Computed values

Compound	Space group	Theory	Enthalpy of formation [eV per atom]	measured
Ti3CN2	P-3m1, No. 164	r2SCAN meta-GGA	-1.65	-
BaLaThCu3Sb4	R3m	r2SCAN+rVV10	-0.77	-
galena (PbS)	Fm-3m	r2SCAN+rVV10	-0.67	formation enthalpy -100.4 kJ/mol (298 K)
SrGa2P2	R-3m	r2SCAN meta-GGA	-0.79	-
Bi2O6C2	I-42m, No. 121	rev-vdW-DF2	-1.22	-
lithium oxide (LiO2)	R-3m, No. 166	r2SCAN meta-GGA	-0.99	-
thallium copper hafnium sulfide (TlCuHfS3)	Cmcm, No. 63	r2SCAN meta-GGA	-1.18	-
GeSiAs2	Cm, No. 8	r2SCAN meta-GGA	-0.09	-
BaGe2Te3Se2	Fd-3m, No. 227	r2SCAN+rVV10	-0.66	-
BeSbAs	P41212, No. 92	r2SCAN meta-GGA	-0.12	-
KNbO3	Cc	r2SCAN meta-GGA	-2.72	KNbO3 (orthorhombic perovskite, Amm2): formation enthalpy -1336 kJ/mol (powder, 298 K, oxide melt solution calorimetry with thermochemical cycle)
Re2RuOs intermetallic	P-6m2, No. 187	r2SCAN meta-GGA	-0.08	-